DFT results

- zinc-blende cadmium monosulfide [No. 216]: PBE+D3(BJ) atomic volume 25.3 A^3/atom [observed: volume = 24.81 Å³/atom (diffraction)]
- trigonal AlBP2 [No. 156], Ge replacing B (Ge(B)) (site 3 of 3), 1 in 9: HSE06 (remark: doubtful) net spin magnetization integrated over the cell 0.500 Bohr magnetons, max. atomic spin moment m_s 0.072 Bohr magnetons